Computed values

Calculations on indium(III) tungstate in R3, rhombohedral with PBE yield a density of 4.45 g/cm³, an energy above competing phases of 42 meV/atom and a cohesive energy of 5.93 eV/atom. With HSE06, we obtain for ThTiGeO6 in P312 a theoretical least direct gap of 4.91 eV, a density of 6.80 g/cm³ and an energy above competing phases of 52 meV/atom. Calculations on WCrO4 in Immm, orthorhombic with r2SCAN yield a density of 7.92 g/cm³ and a cohesive energy of 6.14 eV/atom. With HSE06, we obtain for copper iron disulfide in I-42d, tetragonal a theoretical band gap of 1.58 eV. Experiment gives it a band gap of 0.53 eV (chalcopyrite, 298 K). Calculations on NaEuAsS4 in Ama2 with r2SCAN yield a formation energy of -1.13 eV/atom. Calculations on Rh6MgAs4 in P-6m2, hexagonal with r2SCAN yield a volume of 15.8 Å³/atom. In experiments on it, the volume is 15.03 Å³/atom (diffraction). With HSE06, we obtain for brucite-type iron dihydroxide a theoretical band gap of 3.00 eV. With r2SCAN+U+rVV10, we obtain for V2SCl3 in C2/c, monoclinic a largest atomic moment of 2.21 μB, a magnetisation of 0.00 T and a lead of parallel spins over the best other order of -4 meV per magnetic atom. With HSEsol, we obtain for Cs2Pt3Se4 in Fmmm a theoretical band gap of 2.19 eV. With PBE, we obtain for Ta3FeO2 in Cmcm, orthorhombic a largest atomic moment of 2.13 μB, a magnetisation of 0.00 T, a size of the spin polarisation at Fermi level of 0.0 % and a lead of parallel spins over the best other order of -1 meV per magnetic atom. With r2SCAN, we obtain for ZnRuCaP2 in P4/nmm, tetragonal (no spin) a volume of 18.2 Å³/atom. Calculations on Be4MnCr in F-43m, cubic with r2SCAN yield a bulk modulus of 102 GPa.